[DFT (r2SCAN)] Cd4Hg2Se5Te [P3m1], Ga substituting for Hg (site 2 of 2), 1 in 6: lattice constant a = 4.407 Å, lattice constant c = 21.41 Å, mean distance from the doped site to its 4 nearest neighbours = 2.462 Å, change in volume per atom = -0.431 %
[DFT (r2SCAN)] C14 Laves phase Na2Ba [P63/mmc], indium dopant on a sodium site (site 1 of 2), on 1 of 24 sublattice sites: lattice constant a = 7.306 Å, lattice constant c = 11.84 Å, mean distance from the doped site to its 6 nearest neighbours = 3.533 Å, change in volume per atom = -3.157 %
[DFT (r2SCAN)] dinickel boride (Ni2B) [I4/mcm]: lattice constant a = 4.927 Å, lattice constant c = 4.215 Å [lab value: a = 4.993, c = 4.249 Å (CuAl2 type)]
[DFT (PBEsol)] CaMnNiP2 [I-4m2]: lattice constant a = 3.778 Å, lattice constant c = 9.945 Å, density = 5.044 g/cm³, mean distance to the nearest neighbour = 2.379 Å, shortest distance between two atoms = 2.230 Å
[DFT (r2SCAN)] KIBr2 [R-3m]: lattice constant a = 5.231 Å, lattice constant c = 24.65 Å
[DFT (r2SCAN)] rhombohedral potassium niobium oxide [R3m], germanium dopant on a niobium site, on 1 of 7 sublattice sites: lattice constant a = 5.617 Å, lattice constant c = 6.878 Å, mean distance from the doped site to its 6 nearest neighbours = 1.921 Å, change in volume per atom = -3.719 %
[r2SCAN+D3(BJ)] stibnite antimony(III) sulfide: lattice constant a = 11.43 Å, lattice constant b = 3.833 Å, lattice constant c = 11.16 Å [lab value: a = 11.305, b = 3.836, c = 11.223 Å (225 K, diffraction, on the paper's own axes)]
[DFT (r2SCAN)] BaTiO3 [Amm2], Cd substituting for Ti, 1 in 8: lattice constant a = 4.033 Å, lattice constant b = 5.742 Å, lattice constant c = 5.762 Å, mean distance from the doped site to its 6 nearest neighbours = 2.206 Å, change in volume per atom = 2.469 %